Calculated properties

With PET-OMat-S (machine-learned potential), we obtain for ordered In0.5Sc0.5N in R3m, No. 160 an elastic stiffness coefficient c44 of 37.01 GPa, a Voigt-Reuss-Hill Poisson ratio ν_VRH of 0.333, a polycrystalline longitudinal elastic wave velocity v_l of 6.129 km/s, an aggregate shear-wave velocity V_S of 3.064 km/s and a Debye temperature from elastic constants of 411.7 K.
With PET-OMat-S (machine-learned potential), we obtain for BaFe2SnO6 in P4/mmm, No. 123 an elastic stiffness coefficient c44 of 67.19 GPa and a Voigt-Reuss-Hill Poisson ratio ν_VRH of 0.335.
With PBE, we obtain for PtIn2 in Fm-3m, No. 225 an elastic stiffness coefficient c44 of 29.42 GPa, a Voigt-Reuss-Hill Poisson ratio ν_VRH of 0.363, a polycrystalline longitudinal elastic wave velocity v_l of 3.518 km/s, an aggregate shear-wave velocity V_S of 1.631 km/s and a Debye temperature from elastic constants of 193.8 K.
Calculations on ordered W0.25Mo0.75N in P-3m1, No. 164 with PET-OMat-S (machine-learned potential) yield an elastic stiffness coefficient c44 of 211.4 GPa.
With PET-MAD-S 1.6 (machine-learned potential), we obtain for B3Al3PSb5 in P3m1 an elastic stiffness coefficient c44 of 40.16 GPa, a Voigt-Reuss-Hill Poisson ratio ν_VRH of 0.242, a Vickers hardness (empirical model) of 6.808 GPa, a polycrystalline longitudinal elastic wave velocity v_l of 5.294 km/s, an aggregate shear-wave velocity V_S of 3.087 km/s and a Debye temperature from elastic constants of 363.7 K.
With PET-OMat-S (machine-learned potential), we obtain for PbSn2C3 in P3m1 an elastic stiffness coefficient c44 of 65.33 GPa, a Voigt-Reuss-Hill Poisson ratio ν_VRH of 0.210, a polycrystalline longitudinal elastic wave velocity v_l of 5.185 km/s, an aggregate shear-wave velocity V_S of 3.140 km/s and a Debye temperature from elastic constants of 399.9 K.
With Stillinger-Weber (force field), we obtain for HgCd4S3Se2 in R3m an elastic stiffness coefficient c44 of 30.66 GPa, a Voigt-Reuss-Hill Poisson ratio ν_VRH of 0.258, a polycrystalline longitudinal elastic wave velocity v_l of 4.221 km/s, an aggregate shear-wave velocity V_S of 2.412 km/s and a Debye temperature from elastic constants of 269.3 K.
Calculations on face-centered cubic Pt with PBE yield an elastic stiffness coefficient c44 of 79.67 GPa, a Voigt-Reuss-Hill Poisson ratio ν_VRH of 0.381, a polycrystalline longitudinal elastic wave velocity v_l of 4.045 km/s, an aggregate shear-wave velocity V_S of 1.776 km/s and a Debye temperature from elastic constants of 238.7 K. In the lab, it shows a C44 of 76.5 GPa (single crystal, 300 K), a Poisson's ratio of 0.39 (298 K), a longitudinal speed of sound of 3.96 km/s (polycrystal, 293 K), a transverse speed of sound of 1730 m/s, or 1.73 km/s (293 K) and a Debye temperature of 225 K (fcc, 298 K).
Calculations on InGaAlSb3 in P3m1 with PET-OMat-S (machine-learned potential) yield an elastic stiffness coefficient c44 of 20.46 GPa, a Voigt-Reuss-Hill Poisson ratio ν_VRH of 0.273, a Vickers hardness (empirical model) of 3.405 GPa, a polycrystalline longitudinal elastic wave velocity v_l of 3.821 km/s, an aggregate shear-wave velocity V_S of 2.134 km/s and a Debye temperature from elastic constants of 222.2 K.
With rVV10, we obtain for Bi5PSe3Te3 in P3m1, No. 156 an elastic stiffness coefficient c44 of 27.42 GPa and a Voigt-Reuss-Hill Poisson ratio ν_VRH of 0.262.
Calculations on DyTlSeTe in R3m, No. 160 with MACE-MPA-0 (machine-learned potential) yield an elastic stiffness coefficient c44 of 20.32 GPa, a Voigt-Reuss-Hill Poisson ratio ν_VRH of 0.248, a polycrystalline longitudinal elastic wave velocity v_l of 2.833 km/s, an aggregate shear-wave velocity V_S of 1.641 km/s and a Debye temperature from elastic constants of 169.8 K.
With EAM (force field), we obtain for PdPtNi in P3m1, No. 156 an elastic stiffness coefficient c44 of 52.72 GPa, a Voigt-Reuss-Hill Poisson ratio ν_VRH of 0.369, a polycrystalline longitudinal elastic wave velocity v_l of 4.478 km/s, an aggregate shear-wave velocity V_S of 2.038 km/s and a Debye temperature from elastic constants of 286.8 K.
Calculations on Mg2ZnPAs in P3m1, No. 156 with PET-OMAD-S (machine-learned potential) yield an elastic stiffness coefficient c44 of 26.43 GPa.
Calculations on CuZn2O3 in P6_3mc, No. 186 with MACE-MPA-0 (machine-learned potential) yield an elastic stiffness coefficient c44 of 23.36 GPa, a Voigt-Reuss-Hill Poisson ratio ν_VRH of 0.396, a polycrystalline longitudinal elastic wave velocity v_l of 5.470 km/s, an aggregate shear-wave velocity V_S of 2.269 km/s and a Debye temperature from elastic constants of 331.8 K.
Calculations on CsLuCl4 in R-3m, No. 166 with SevenNet-l3i5 (machine-learned potential) yield an elastic stiffness coefficient c44 of 12.99 GPa.
Calculations on Nb3CN2 in P-3m1, No. 164 with MACE-MPA-0 (machine-learned potential) yield an elastic stiffness coefficient c44 of 123.3 GPa, a Voigt-Reuss-Hill Poisson ratio ν_VRH of 0.387, a polycrystalline longitudinal elastic wave velocity v_l of 7.390 km/s, an aggregate shear-wave velocity V_S of 3.172 km/s and a Debye temperature from elastic constants of 477.3 K.